We ran DFT (LDA) on HfNiSi [F-43m] and found that its computed band gap E$_g$ is 0.75 eV.
We ran GW (G0W0 from PBE) on cooperite (PtS) (pressurized to 3 GPa) and found that its computed band gap E$_g$ is 1.22 eV. Experiment gives PtS (P42/mmc) at ambient pressure an optical gap of 0.8 eV (300 K, direct).
We ran DFT (PBE) on wurtzite BP (pressurized to 4 GPa) and found that its computed band gap E$_g$ is 0.88 eV. Experimentally, BP (adamantine, F-43m) at ambient pressure has a band gap of 2.0 eV (300 K).
We ran GW (G0W0 from PBEsol) on GaP (biaxially strained by -0.5% in the (001) plane) and found that its computed band gap E$_g$ is 2.00 eV. As measured, unstrained GaP (F-43m) has a band gap of 2.26 eV (300 K).
When B1 CaTe is calculated with WC, the computed band gap E$_g$ is 1.36 eV. Experiment gives CaTe (Fm-3m) an optical gap of 4.1 eV.
We ran DFT (LDA) on ordered Zn$_{0.5}$Cd$_{0.5}$Te [P-4m2] and found that its computed band gap E$_g$ is 0.84 eV.
When MgCN$_2$ [R-3m] (biaxially strained by +2.4% in the (0001) plane) is calculated with HSE06@PBE, the computed band gap E$_g$ is 5.25 eV.
We ran DFT (PBE) on HfTi$_2$CN$_2$ [P3m1] and found that its computed band gap E$_g$ is 0.00 eV.
We ran GW (G0W0 from PBE) on ZnSiN$_2$ [R3m] and found that its computed band gap E$_g$ is 2.01 eV.
When TiNbN [P3m1] is calculated with DFT (r2SCAN), the computed band gap E$_g$ is 0.00 eV.
When NaCl (pressurized to 4 GPa) is calculated with HSE06@PBE, the computed band gap E$_g$ is 7.03 eV. As measured, NaCl (Fm-3m) at ambient pressure has a band gap of 8.8 eV (single crystal, approximate, from Wannier-Mott exciton series limit).
We ran PBE0@PBE on CaI$_2$ [Pnnm] and found that its computed band gap E$_g$ is 5.43 eV. As measured, CaI2 (P-3m1) has a band gap of 6.0 eV.
When ordered Si$_{0.5}$Ge$_{0.5}$O$_2$ [I4$_1$md] is calculated with hybrid DFT (HSE06), the computed band gap E$_g$ is 5.07 eV.
When Sr2NH [R-3m] is calculated with SCAN, the computed band gap E$_g$ is 2.08 eV.
When B2NP [P3m1] is calculated with DFT (PBEsol) (remark: doubtful: the gap is so narrow that the bands may be crossed or inverted), the computed band gap E$_g$ is 0.11 eV.
We ran PBEsol0 on half-Heusler HfNiSn [F-43m] and found that its computed band gap E$_g$ is 1.15 eV. In experiments on it, the band gap is 0.22 eV (half-Heusler, approximate, undoped).
We ran DFT (LDA) on Al$_4$PN$_3$ [P-43m] and found that its computed band gap E$_g$ is 0.00 eV.
When ordered Cs$_{0.5}$Li$_{0.5}$F [P4/mmm] is calculated with HSE06@PBE, the computed band gap E$_g$ is 5.71 eV.
We ran TPSS on GaBNP [P3m1] (+3.6% biaxial strain in the (0001) plane) and found that its computed band gap E$_g$ is 0.28 eV.
When zinc-blende CdSe [F-43m] (at 4 GPa) is calculated with hybrid DFT (HSE06), the computed band gap E$_g$ is 1.39 eV. Measurements on CdSe (zincblende, F-43m) at ambient pressure find a band gap of 1.67 eV.
When Li3Au [Fm-3m] (-3% uniaxial strain along [001]) is calculated with DFT (PBE), the computed band gap E$_g$ is 0.00 eV.
When rock-salt PbSe (pressurized to 2 GPa) is calculated with GW (G0W0 from PBE), the computed band gap E$_g$ is 0.21 eV. As measured, PbSe (halite, Fm-3m) at ambient pressure has a band gap of 0.27 eV.
When Cu$_2$SiO$_3$ [Cmc2$_1$] is calculated with PBE+U, the computed band gap E$_g$ is 1.75 eV.
We ran B3LYP on scheelite-type CaMoO$_4$ [I4$_1$/a] and found that its computed band gap E$_g$ is 5.12 eV. In experiments on it, the band gap is 4.5 eV (tetragonal scheelite, single crystal, optical absorption).